Calculations on monoclinic CoIr2Ni (space group #12) with r2SCAN meta-GGA yield a volume of 12.8 Å³ per atom.

With LDA+U, we obtain for TiO2 (space group Pna21) a volume of 24.4 Å³ per atom. Measurements on TiO2 (P42/mnm) find a volume of 10.39 Å³/atom (diffraction).

Calculations on cubic H6Na2Pd (space group #225) with r2SCAN+D3(BJ) yield a volume of 10.2 Å³ per atom.

Calculations on monoclinic AlAuCdTe3 (space group #8) with MACE-MPA-0 (machine-learned potential) yield a volume of 32.9 Å³ per atom.

Calculations on rhombohedral ordered Cd0.75Hg0.25Te (space group #160) with HSE06 hybrid DFT yield a volume of 35.3 Å³ per atom.

With HSE06 hybrid DFT, we obtain for Ag2B2SeS3 (space group P1) (remark: doubtful: it relaxed to a cell whose proportions differ from the given one's by over 8%) a volume of 22.3 Å³ per atom.

With HSE06 hybrid DFT, we obtain for rhombohedral C9Si (space group #160) a volume of 6.5 Å³ per atom.

With TM, we obtain for tetragonal GeRu2Zr (space group #123) a volume of 15.1 Å³ per atom.